Calculated properties

thallium lithium gallium fluoride (Tl<sub>2</sub>LiGaF<sub>6</sub>) in Fm-3m
functional: HSE06 hybrid DFT
cell volume per atom: 14.3 Å3/atom

M-type LuO<sub>4</sub>Ta, under biaxial strain of +1% in the (100) plane
functional: r2SCAN meta-GGA
cell volume per atom: 12.1 Å3/atom
measured: unstrained LuO4Ta (P2/c): volume = 11.92 Å³/atom (diffraction)

Ti4MnPd3 in P4/mmm
functional: MACE-MPA-0 (machine-learned potential)
cell volume per atom: 15.0 Å3/atom

palladium nickel germanide (PdNiGe<sub>2</sub>) in P2<sub>1</sub>/m, -2.4% strain applied along the [001] axis
functional: DFT (PBEsol)
cell volume per atom: 14.4 Å3/atom

lead magnesium selenide (Pb<sub>3</sub>Mg<sub>2</sub>Se<sub>5</sub>) in R-3m, under biaxial strain of +1% in the (11-20) plane
functional: DFT (PBEsol)
cell volume per atom: 25.4 Å3/atom

calcium magnesium gold nitride (Ca<sub>2</sub>MgAuN) in P4/mmm
functional: SevenNet-l3i5 (machine-learned potential)
cell volume per atom: 20.2 Å3/atom

titanium vanadium chromium nitride (TiV<sub>2</sub>CrN<sub>4</sub>) in R3m
functional: PET-OMat-S (machine-learned potential)
cell volume per atom: 9.0 Å3/atom

intermetallic PdAgZnTl in F-43m
functional: r²SCAN+SOC
cell volume per atom: 17.3 Å3/atom

Ga4NP3 in P3m1, +2% uniaxial strain along [1-100]
functional: DFT (PBEsol)
cell volume per atom: 18.0 Å3/atom

magnesium mercury beryllium selenide (MgHg<sub>2</sub>Be<sub>2</sub>Se<sub>5</sub>) in I-4m2
functional: DFT (PBEsol)
cell volume per atom: 23.1 Å3/atom

silver copper aluminum sulfide (AgCuAl<sub>2</sub>S<sub>4</sub>) in I-42m, under biaxial strain of +0.5% in the (001) plane
functional: SevenNet-l3i5 (machine-learned potential)
cell volume per atom: 20.2 Å3/atom

potassium thallium indium antimonide (K<sub>2</sub>TlInSb<sub>2</sub>) in Cm
functional: DFT-LDA
cell volume per atom: 34.2 Å3/atom

Al<sub>2</sub>GaIn<sub>5</sub>N<sub>4</sub>P<sub>4</sub> in Pm
functional: PET-MAD-S 1.6 (machine-learned potential)
cell volume per atom: 18.4 Å3/atom

SrCu in P63/mmc
functional: r2SCAN meta-GGA
cell volume per atom: 31.1 Å3/atom

Pb7Se3Te4 in R-3m
functional: r2SCAN meta-GGA
cell volume per atom: 32.5 Å3/atom

intermetallic CrNi<sub>8</sub> in I4/mmm
functional: DFT (PBEsol)
cell volume per atom: 10.4 Å3/atom

intermetallic TiRuAl in Amm2
functional: SCAN
cell volume per atom: 15.1 Å3/atom

Ca6SnSiNF in F-43m
functional: HSE06 hybrid DFT
cell volume per atom: 22.7 Å3/atom

ordered Sn<sub>0.5</sub>Si<sub>0.375</sub>Ge<sub>0.125</sub> in P3m1, under biaxial strain of +0.75% in the (0001) plane
functional: GFN1-xTB (tight binding)
cell volume per atom: 27.8 Å3/atom

TiSi2-type Ge<sub>2</sub>Ti, +2% strain applied along the [100] axis
functional: r²SCAN+rVV10
cell volume per atom: 15.9 Å3/atom
measured: unstrained Ge2Ti (Fddd): volume = 15.97 Å³/atom (diffraction)

Mo<sub>3</sub>Se<sub>4</sub>Te<sub>2</sub> in P3m1, P = 3 GPa
functional: rev-vdW-DF2
cell volume per atom: 21.5 Å3/atom

RuCu3Al4 in P4/mmm
functional: MACE-MPA-0 (machine-learned potential)
cell volume per atom: 13.3 Å3/atom

Nb2Ru7Co3 in Pm
functional: r2SCAN meta-GGA
remark: doubtful
cell volume per atom: 13.5 Å3/atom

CsCl-type OSr, P = 5 GPa
functional: HSE06 hybrid DFT
cell volume per atom: 14.3 Å3/atom
measured: OSr (Fm-3m) at ambient pressure: volume = 17.01 Å³/atom (diffraction)

Sr2Sc2O5 in P4/mmm, -1.5% biaxial strain in the (100) plane
functional: rigid-ion Morse (force field)
cell volume per atom: 14.6 Å3/atom

Sc3Ag2Cu in P-3m1
functional: r²SCAN+rVV10
cell volume per atom: 18.8 Å3/atom

Pb<sub>3</sub>S<sub>2</sub>Sn<sub>3</sub>Te<sub>4</sub> in Pm, -1% strain applied along the [100] axis
functional: HSE06 hybrid DFT
cell volume per atom: 31.1 Å3/atom

molybdenum aluminum germanide (MoAlGe) in I4mm
functional: HSE06 hybrid DFT
cell volume per atom: 14.9 Å3/atom

tungsten aluminum oxide (WAlO<sub>4</sub>) in C2/m, under biaxial strain of +1.2% in the (001) plane
functional: DFT (PBEsol)
cell volume per atom: 10.1 Å3/atom
measured: unstrained WAlO4 (C2/m): volume = 9.78 Å³/atom (diffraction)

indium gallium aluminum antimonide (InGaAlSb<sub>3</sub>) in Cm, +1.5% strain applied along the [001] axis
functional: DFT (PBEsol)
cell volume per atom: 30.8 Å3/atom

YRhH6 in R-3m, -3% uniaxial strain along [0001]
functional: SevenNet-0 (machine-learned potential)
cell volume per atom: 8.8 Å3/atom

rhodium tin telluride (RhSnTe) in P2<sub>1</sub>/c
functional: r2SCAN meta-GGA
cell volume per atom: 22.6 Å3/atom